Task: estimate the SevenNet-l3i5 (machine-learned potential) result for Si4GeSn3 in Cm (-3% uniaxial strain along [100]) (remark: without LO-TO splitting).
Answer: highest Γ-point phonon frequency 424 cm⁻¹

Task: estimate the HSE06 result for AgIn2BiI6 in #146 (remark: without LO-TO splitting).
Answer: highest Γ-point phonon frequency 117 cm⁻¹

Q: What does PET-OMat-S (machine-learned potential) give for CoPdNi2 in #160 (+2.4% biaxial strain in the (0001) plane, other dimensions held) (remark: without LO-TO splitting)?
A: The highest Γ-point phonon frequency is 275 cm⁻¹.

Q: What does PET-OMAD-S (machine-learned potential) give for V2CuCS2 in #156 (remark: without LO-TO splitting)?
A: The highest Γ-point phonon frequency is 642 cm⁻¹.

Q: What does HSE06 give for ordered Cd0.75Hg0.25S0.5Se0.5 in #160 (+1.12% shear strain between [0001] and [11-20]) (remark: without LO-TO splitting)?
A: The highest Γ-point phonon frequency is 283 cm⁻¹.

Task: estimate the r2SCAN result for AuGeAs in #156 (remark: without LO-TO splitting).
Answer: highest Γ-point phonon frequency 149 cm⁻¹

Q: What does r2SCAN give for ordered Zn0.2Hg0.8S0.2Se0.8 in #44 (on the lattice of ZnCd4SSe4) (remark: without LO-TO splitting)?
A: The highest Γ-point phonon frequency is 256 cm⁻¹.

Task: estimate the rev-vdW-DF2 result for WC-type RuB (+1.2% biaxial strain in the (11-20) plane) (remark: without LO-TO splitting).
Answer: highest Γ-point phonon frequency 522 cm⁻¹

Q: What does r2SCAN give for Pb3MgZnTe5 in #160 (remark: without LO-TO splitting)?
A: The highest Γ-point phonon frequency is 210 cm⁻¹.

Task: estimate the PBEsol result for AlP in #136 (-3% uniaxial strain along [001]) (remark: without LO-TO splitting).
Answer: highest Γ-point phonon frequency 472 cm⁻¹

Q: What does r2SCAN give for GeSi2N4 in Fd-3m (at 2.5 GPa) (remark: without LO-TO splitting)?
A: The highest Γ-point phonon frequency is 966 cm⁻¹.

Task: estimate the rev-vdW-DF2 result for SnSTe in #12 (remark: without LO-TO splitting).
Answer: highest Γ-point phonon frequency 262 cm⁻¹

Task: estimate the r²SCAN+rVV10 result for Pb3Zn2Se5 in #160 (remark: without LO-TO splitting).
Answer: highest Γ-point phonon frequency 241 cm⁻¹

Task: estimate the PBEsol result for PtCu in Pm-3m (remark: without LO-TO splitting).
Answer: highest Γ-point phonon frequency 220 cm⁻¹

Q: What does PBEsol give for beta-Ge3N4 in #176 (+1.2% shear strain between [1-100] and [11-20]) (remark: without LO-TO splitting)?
A: The highest Γ-point phonon frequency is 890 cm⁻¹.
Experiment gives unstrained Ge3N4 (Fd-3m) a highest zone-centre phonon of 856 cm⁻¹ (powder, Raman spectroscopy).

Q: What does HSE06 give for RuPt in #123 (remark: without LO-TO splitting)?
A: The highest Γ-point phonon frequency is 207 cm⁻¹.